[LDA] NaLi₃H₄ (Pmmm), +1.5% biaxial strain parallel to (100): CBM effective mass = 0.35 m0
[GGA-PBE] AuSbSSe (Amm2), 0.5 GPa: calculated electronic band gap = 0.00 eV
[GGA-PBEsol] CdZnO₂ (P3m1) (remark: doubtful): VRH shear modulus G = 22.99 GPa, VRH-averaged elastic modulus E = 64.74 GPa, C11 = 142.2 GPa, C12 = 93.33 GPa, C13 = 100.2 GPa, C33 = 198.6 GPa
[GGA-PBEsol] GeSe, nanosheet: average in-plane Young's modulus of the sheet = 44.23 N/m
[PET-OMat-S (machine-learned potential)] In₆PAs₅ (P3m1): heat of formation = -0.23 eV/atom
[r²SCAN] Hf₃ZrN₄ (Imm2): V/N = 11.6 Å³ per atom
[MACE-MPA-0+D3(BJ) (machine-learned potential)] InGaSe₂ (R3m): C44 = 13.87 GPa, ν (Hill average) = 0.255
[PBE0] HfZrSi₂O₈ (Cmm2): calculated minimum direct band gap = 5.354 eV
[GGA-PBE] orthorhombic MnCoSi (Pnma): net spin moment = 1.16 μ_B/atom
[PET-MAD-S 1.6 (machine-learned potential)] MgGa₂GeN₄ (I-4), (110) biaxial strain, ε∥ = +3%, ε⊥ = 0: strain energy Es = 26.77 meV/atom, mean in-plane stress σ∥ (positive = tensile) = 11.58 GPa
[PBE+D3(BJ)] Ga2TeSe (P-6m2), P-6m2 order with 5% unlike pairs: calculated electronic band gap = 0.37 eV; vs observed: GaTe0.5Se0.5 (alloy, monoclinic, C2/m): band gap = 1.8 eV (nanostructure, photoluminescence)
[GGA-PBEsol] t-HfO₂, -2% biaxial strain parallel to (001): V/N = 10.5 Å³ per atom; vs observed: unstrained HfO2 (P21/c): volume = 11.53 Å³/atom (diffraction)
[GGA-PBE] Mn2SeTe (P-6m2), -1% biaxial strain in the (11-20) plane (remark: doubtful): density of states N(E) averaged over approximately EF ± 0.2 eV = 0.100 states/eV per atom
[GGA-PBE] HfSi₄C₅ (P3m1): crystallographic density Dx = 4.999 g/cc, average nearest-neighbor distance ⟨dNN⟩ = 1.926 angstrom, lattice constant a = 3.190 angstrom, lattice parameter c = 13.23 angstrom, mean bond length between the Hf site and its 4 nearest neighbours = 2.116 angstrom
[SCAN] ZnCdAsCl (P-6m2): density of states N(E) averaged over approximately EF ± 0.2 eV = 0.211 states/eV per atom, average vF = 4.120 10⁵ m/s
[LDA] Hf2PtZn (P4mm) (remark: doubtful: it includes the strain energy of another functional's geometry): heat of formation = -0.55 eV/atom